[AM05] L10 NiPd in P4/mmm, no. 123: D(E) averaged from about 0.4 eV below to about 0.4 eV above EF = 1.536 states/eV per atom, spin polarisation of the electronic states near the Fermi level = -54.93 %, highest spin moment of any atom = 0.775 Bohr magnetons
[DFT-r2SCAN] Ca3Ag3PAs2 in P3, neutral As-on-Ag antisite, 27-atom cell: calculated HOMO-LUMO gap = 0.000 eV
[DFT-PBEsol] orthorhombic Rb3KHg2O4 in Amm2, no. 38: ρ = 5.392 g/cc, mean nearest-neighbor separation = 2.274 Å, lattice parameter along the a axis = 5.753 Å, lattice constant b = 5.760 Å, c lattice constant = 14.14 Å, K–neighbour distance averaged over the 5 closest atoms = 2.859 Å
[revPBE] t-elemental selenium, neutral interstitial hydrogen, supercell size: 27 atoms, reference: pure elements (remark: doubtful: it includes the strain energy of another functional's geometry): formation enthalpy = 1.07 eV
[DFT-HSE06] monoclinic SnPbSTe in Cm, no. 8: calculated VBM–CBM gap = 0.66 eV
[DFT-r2SCAN] trigonal CdHgTe2 in P3m1, no. 156, neutral antisite mercury on the cadmium sublattice, 36-atom host supercell: average outward relaxation of the first-neighbor shell around the defect = 0.006 Å, maximum host-atom displacement Δr_max = 0.006 Å
[DFT-r2SCAN] monoclinic Tl2SrPbI6 in C2/m, no. 12: excess enthalpy over a mechanical mixture of Cmcm TlPbI3 and Cmcm TlSrI3 = 1.224 meV per atom
[SevenNet-0+D3(BJ) (machine-learned potential)] hexagonal Ga2TeSe in P-6m2, no. 187, substitutional antimony on the tellurium site, 1 of 8 replaced: energy of substitution = 0.77 eV
[HSEsol] orthorhombic barium zinc oxysulfide in Cmcm, no. 63, (100) surface, film 3.9 angstroms in thickness: calculated VBM–CBM gap = 3.78 eV; vs experiment: bulk BaZnOS (Cmcm): band gap = 3.9 eV (powder, diffuse reflectance)
[PET-OMAD-S (machine-learned potential)] hexagonal lanthanum sesquioxide in P-3m1, no. 164, (0001) surface, film 12.1 angstroms in thickness: surface formation energy = 0.51 J/m2
[DFT-PBE] B1 barium monosulfide: calculated VBM–CBM gap = 2.17 eV; vs experiment: band gap = 3.8 eV (rock salt, indirect)
[AM05] ScPb2TaO6 in Amm2, neutral Pb vacancy, 30-atom cell, from the pure elements (remark: doubtful: it includes the strain energy of another functional's geometry): formation enthalpy = 3.84 eV